Formula	Space group	Theory	Result	expt.
Ag2HgSiS4	Pmn21	r²SCAN	elastic constant (C11) 76.3 GPa; elastic constant (C12) 49.0 GPa; elastic constant (C13) 41.4 GPa; elastic constant (C22) 81.4 GPa; elastic constant (C23) 54.3 GPa; elastic constant (C33) 105 GPa	-
GaLa5Te8	I-4, no. 82	r²SCAN+rVV10 and r²SCAN	elastic constant (C11) 97.4 GPa; elastic constant (C12) 24.2 GPa; elastic constant (C13) 27.4 GPa; elastic constant (C33) 101 GPa; elastic constant (C44) 19.9 GPa; elastic constant (C66) 20.7 GPa	-
Ti6Ba2O11N2	Cm, no. 8	r²SCAN	elastic constant (C44) 87.4 GPa; elastic constant (C55) 52.4 GPa; elastic constant (C66) 84.4 GPa; elastic constant (C15) 5.8 GPa; elastic constant (C25) 2.7 GPa; elastic constant (C35) 13.0 GPa	-
stillwellite-type strontium borophosphate	-	r²SCAN	elastic constant (C11) 178 GPa; elastic constant (C12) 64.8 GPa; elastic constant (C13) 40.4 GPa; elastic constant (C33) 240 GPa; elastic constant (C44) 50.3 GPa; elastic constant (C14) 0.5 GPa	-
Al4InAgSe8	C2, no. 5	r²SCAN+rVV10 and r²SCAN	elastic constant (C11) 69.8 GPa; elastic constant (C12) 35.8 GPa; elastic constant (C13) 16.7 GPa; elastic constant (C22) 56.8 GPa; elastic constant (C23) 34.7 GPa; elastic constant (C33) 69.6 GPa	-
AgSiBO4	I-4, no. 82	r²SCAN	elastic constant (C11) 233 GPa; elastic constant (C12) 68.8 GPa; elastic constant (C13) 106 GPa; elastic constant (C33) 199 GPa; elastic constant (C44) 49.3 GPa; elastic constant (C66) 63.0 GPa	-
V5MnO12	C2, no. 5	r²SCAN+U and HSE06	elastic constant (C11) 112 GPa; elastic constant (C12) 50.7 GPa; elastic constant (C13) 43.2 GPa; elastic constant (C22) 92.6 GPa; elastic constant (C23) 38.1 GPa; elastic constant (C33) 114 GPa	-
cadmium germanium nitride	I-42d, no. 122	r²SCAN	elastic constant (C11) 249 GPa; elastic constant (C12) 123 GPa; elastic constant (C13) 138 GPa; elastic constant (C33) 188 GPa; elastic constant (C44) 110 GPa; elastic constant (C66) 95.3 GPa	-
SbP3O9	Cc, no. 9	r²SCAN	elastic constant (C46) 10.5 GPa	-
zinc cyanamide	I-42d, no. 122	r²SCAN	elastic constant (C11) 80.8 GPa; elastic constant (C12) 51.6 GPa; elastic constant (C13) 98.2 GPa; elastic constant (C33) 253 GPa; elastic constant (C44) 23.7 GPa; elastic constant (C66) 26.7 GPa	-
Zn2GeTe4	I-42m, no. 121	r²SCAN+rVV10 and r²SCAN	elastic constant (C11) 51.9 GPa; elastic constant (C12) 18.8 GPa; elastic constant (C13) 30.1 GPa; elastic constant (C33) 53.2 GPa; elastic constant (C44) 30.7 GPa; elastic constant (C66) 22.5 GPa	-
alpha-chromium oxide hydroxide	R3m, no. 160	r²SCAN+U+rVV10 and HSE06	elastic constant (C11) 284 GPa; elastic constant (C12) 80.0 GPa; elastic constant (C13) 53.6 GPa; elastic constant (C33) 236 GPa; elastic constant (C44) 16.7 GPa; elastic constant (C14) -0.6 GPa	-
BeZnS2	R3m, no. 160	r²SCAN	elastic constant (C11) 151 GPa; elastic constant (C12) 53.4 GPa; elastic constant (C13) 46.1 GPa; elastic constant (C33) 184 GPa; elastic constant (C44) 42.0 GPa; elastic constant (C14) -13.7 GPa	-
GaAgGeSe4	I-4, no. 82	r²SCAN+rVV10 and r²SCAN	elastic constant (C11) 55.0 GPa; elastic constant (C12) 20.1 GPa; elastic constant (C13) 34.5 GPa; elastic constant (C33) 51.3 GPa; elastic constant (C44) 25.7 GPa; elastic constant (C66) 19.3 GPa	-
NbZrCrO6	P42nm, no. 102	r²SCAN+U and HSE06	elastic constant (C11) 275 GPa; elastic constant (C12) 190 GPa; elastic constant (C13) 155 GPa; elastic constant (C33) 454 GPa; elastic constant (C44) 102 GPa; elastic constant (C66) 210 GPa	-
ordered FeSe1.5S0.5	Pm, no. 6	r²SCAN	elastic constant (C44) 83.4 GPa; elastic constant (C55) 120 GPa; elastic constant (C66) 116 GPa; elastic constant (C15) 3.8 GPa; elastic constant (C25) -0.7 GPa; elastic constant (C35) -3.8 GPa	-
zinc-blende ZnTe	-	r²SCAN+rVV10 and r²SCAN	elastic constant (C11) 73.8 GPa; elastic constant (C12) 41.6 GPa; elastic constant (C44) 34.0 GPa	C11 = 71.3 GPa (300 K), C12 = 40.7 GPa (cubic), C44 = 32.1 GPa
In2Te2Se	Cc, no. 9	r²SCAN+rVV10 and r²SCAN	elastic constant (C44) 7.1 GPa; elastic constant (C55) 11.2 GPa; elastic constant (C66) 16.6 GPa; elastic constant (C15) 4.2 GPa; elastic constant (C25) -5.0 GPa; elastic constant (C35) -1.8 GPa	-
Bi2NiAlO6	R3	r²SCAN+U and HSE06	elastic constant (C11) 265 GPa; elastic constant (C12) 127 GPa; elastic constant (C13) 67.7 GPa; elastic constant (C33) 174 GPa; elastic constant (C44) 67.3 GPa; elastic constant (C14) 5.8 GPa	-
ordered Ga0.125Al0.875N	Cm, no. 8	r²SCAN	elastic constant (C44) 132 GPa; elastic constant (C55) 119 GPa; elastic constant (C66) 119 GPa; elastic constant (C15) -0.1 GPa; elastic constant (C25) -0.7 GPa; elastic constant (C35) 0.5 GPa	-
WZn2SrN4	I-42m, no. 121	r²SCAN	elastic constant (C11) 239 GPa; elastic constant (C12) 108 GPa; elastic constant (C13) 99.4 GPa; elastic constant (C33) 104 GPa; elastic constant (C44) 60.7 GPa; elastic constant (C66) 53.6 GPa	-
ZnMo2O7	P21	r²SCAN	elastic constant (C11) 29.7 GPa; elastic constant (C12) -5.3 GPa; elastic constant (C13) 0.1 GPa; elastic constant (C22) 10.9 GPa; elastic constant (C23) 3.7 GPa; elastic constant (C33) 38.5 GPa	-
Pt2BaS3	P41212, no. 92	r²SCAN	elastic constant (C11) 79.3 GPa; elastic constant (C12) 68.5 GPa; elastic constant (C13) 55.3 GPa; elastic constant (C33) 132 GPa; elastic constant (C44) 17.1 GPa; elastic constant (C66) 7.1 GPa	-
Hg2CuBS4	I-4, no. 82	r²SCAN	elastic constant (C11) 113 GPa; elastic constant (C12) 69.6 GPa; elastic constant (C13) 67.7 GPa; elastic constant (C33) 96.4 GPa; elastic constant (C44) 39.0 GPa; elastic constant (C66) 39.6 GPa	-
CoNa2GeO4	Pc, no. 7	r²SCAN+U and HSE06	elastic constant (C46) 1.4 GPa	-
CrSO4·3H2O	Cc, no. 9	r²SCAN+U and HSE06	elastic constant (C11) 53.2 GPa; elastic constant (C12) 27.3 GPa; elastic constant (C13) 31.3 GPa; elastic constant (C22) 60.2 GPa; elastic constant (C23) 28.5 GPa; elastic constant (C33) 107 GPa	-
GdBiO3	Cm	r²SCAN and HSE06	elastic constant (C46) 0.9 GPa	-
Cu2InGaTe2Se2	C2	r²SCAN+rVV10 and r²SCAN	elastic constant (C11) 100 GPa; elastic constant (C12) 50.2 GPa; elastic constant (C13) 30.5 GPa; elastic constant (C22) 80.8 GPa; elastic constant (C23) 50.2 GPa; elastic constant (C33) 103 GPa	-
CuScAs2O7	C2	r²SCAN	elastic constant (C46) -1.7 GPa	-
MoCa3N4	Pmn21, no. 31	r²SCAN	elastic constant (C44) 58.6 GPa; elastic constant (C55) 62.3 GPa; elastic constant (C66) 12.9 GPa	-
half-Heusler NiGdSb	-	r²SCAN and HSE06	elastic constant (C11) 202 GPa; elastic constant (C12) 42.1 GPa; elastic constant (C44) 45.4 GPa	-
ordered Sr1.25Ca0.75Si	Pm, no. 6	r²SCAN	elastic constant (C11) 59.6 GPa; elastic constant (C12) 18.2 GPa; elastic constant (C13) 19.4 GPa; elastic constant (C22) 68.1 GPa; elastic constant (C23) 28.5 GPa; elastic constant (C33) 61.8 GPa	-